Calculated properties

Formula	Symmetry	Theory	Result	experimental value
Sm3Lu3MoTe2	P-62m	the Hubbard-I limit (on PBEsol, with multiplets scaled to measurement)	unoccupied 4f level position (EF = 0) 0.47 eV; Hubbard-I lanthanide valency 3	-
InMnAg2	Fm-3m	r²SCAN	density 8.90 g/cm3; crystal binding energy relative to isolated atoms 2.86 eV atom⁻¹; electronic DOS g(EF) 0.331 per eV per atom	-
MgNiO2	P4/mmm	r2SCAN+rVV10	maximum atomic magnetic moment μ_max 1.56 Bohr magnetons; μ0M 0.00 T; energetic preference for ferromagnetism over the lowest-lying alternative ordering -201 meV per magnetic atom	-
La3GeN	P4/mmm	r²SCAN	maximum atomic magnetic moment μ_max 0.27 Bohr magnetons; μ0M 0.16 T; magnitude of the spin polarisation P at the Fermi energy 36 %; energetic preference for ferromagnetism over the lowest-lying alternative ordering 30.3 meV per magnetic atom	-
Nb2Mn4O13	C2/m	r²SCAN	maximum atomic magnetic moment μ_max 2.40 Bohr magnetons; μ0M 0.00 T; energetic preference for ferromagnetism over the lowest-lying alternative ordering -11 meV per magnetic atom	-
Ba2TaO3N	Cmc21	DD-r2SCANH with spin-orbit coupling	DD-r2SCANH minimum direct gap minus fundamental gap 0.00 eV	-
Co3SCl4	I212121	r2SCAN+U	density 2.54 g/cm3	-
BiGa2Au2	P63/mmc	r²SCAN	mean atomic volume 21.9 A^3/atom	-
Cr2FeNaO8	C2/m	r²SCAN	mean atomic volume 13.3 A^3/atom	-
NaGeCl3	R3c	r2SCAN+rVV10	calculated smallest direct band-gap energy Eg,dir 3.79 eV	-
Cd2SeS	Pmc21	HSE06	calculated smallest direct band-gap energy Eg,dir 1.79 eV; density 5.12 g/cm3; decomposition energy ΔEd (compound minus competing phases) 4 meV per atom	-
GaSe	C2/m	HSE06+D3	enthalpy of formation -0.63 eV atom⁻¹	GaSe (phase not stated): formation enthalpy = -38 kcal/mol (298 K)